{"formula": "intermetallic Ni2GaAl", "sg": "Fm-3m", "xc": "r²SCAN", "K_0 [GPa]": 177}
{"formula": "ZrAgZn4", "sg": "F-43m", "xc": "MACE-MPA-0 (machine-learned potential)", "longitudinal wave speed c_L in a polycrystal [km s⁻¹]": 3.447, "transverse sound velocity v_t of the polycrystalline aggregate [km s⁻¹]": 1.091, "Debye temperature Θ_D from the average sound velocity [K]": 145.7}
{"formula": "LuAcO2Se", "sg": "C2/m", "xc": "GGA-PBEsol", "static dielectric constant": 14.8}
{"formula": "Ba4SSe3", "sg": "P4/mmm", "xc": "DFT-LDA", "volume [Å3/atom]": 33.5}
{"formula": "BaPdP", "sg": "P63/mmc", "xc": "GGA-PBEsol", "elastic constant C44 [GPa]": 29.28, "Poisson's ratio (Voigt–Reuss–Hill average)": 0.325, "longitudinal wave speed c_L in a polycrystal [km s⁻¹]": 4.248, "transverse sound velocity v_t of the polycrystalline aggregate [km s⁻¹]": 2.162, "Debye temperature Θ_D from the average sound velocity [K]": 251.9}
{"formula": "cadmium actinium oxide (CdAc2O4)", "sg": "I4/mmm", "xc": "HSE", "volume [Å3/atom]": 16.7}
{"formula": "tin platinum selenide (SnPt2Se6)", "sg": "C2/m", "xc": "r²SCAN+rVV10", "calculated band gap [eV]": 0.68}
{"formula": "indium aluminum sulfide (In3AlS6)", "sg": "R3", "xc": "MACE-MPA-0 (machine-learned potential)", "K_0 [GPa]": 78}
{"formula": "MgZn4Al2", "sg": "C2/m", "xc": "r²SCAN", "volume [Å3/atom]": 16.0}
{"formula": "strontium silver oxide (SrAg2O2)", "sg": "P-3m1", "xc": "SevenNet-0 (machine-learned potential)", "G_VRH [GPa]": 26.26, "Hill-averaged Young's modulus [GPa]": 71.48, "elastic constant C11 [GPa]": 126.4, "elastic constant C12 [GPa]": 65.88, "elastic constant C13 [GPa]": 70.12, "elastic constant C33 [GPa]": 107.9}
{"formula": "Sn3Ge2Si3", "sg": "P3m1", "case": "P = 0.5 GPa", "xc": "GGA-PBEsol", "lowest q = 0 optical phonon frequency ν_opt (minus sign if imaginary) [cm-1]": 31.83}
{"formula": "tetragonal TiPbO3", "case": "shear strain of +3.6% between the [100] and [001] directions", "xc": "PET-OMat-S (machine-learned potential)", "ΔE vs. the undeformed cell [meV/atom]": 1.968, "shear stress τ [GPa]": 1.246}
{"formula": "chalcostibite CuSbS2", "sg": "Pnma", "case": "-1.6% biaxial strain in the (001) plane", "xc": "r²SCAN", "calculated smallest direct gap [eV]": 1.085, "measured": "unstrained CuSbS2 (Pnma): smallest direct gap 1.45 eV (powder, diffuse reflectance)"}
{"formula": "Sn2Ge3S2Se3", "sg": "R3m", "case": "-0.75% uniaxial strain along [0001]", "xc": "HSE", "volume [Å3/atom]": 24.0}
{"formula": "Zn4HgS4Te", "sg": "R3m", "xc": "PET-MAD-S 1.6+D3(BJ) (machine-learned potential)", "G_VRH [GPa]": 25.67, "Hill-averaged Young's modulus [GPa]": 68.16, "elastic constant C11 [GPa]": 100.2, "elastic constant C12 [GPa]": 49.96, "elastic constant C13 [GPa]": 41.87, "elastic constant C33 [GPa]": 126.8}
{"formula": "PbMgSeS", "sg": "P1", "xc": "HSE", "calculated band gap [eV]": 2.28}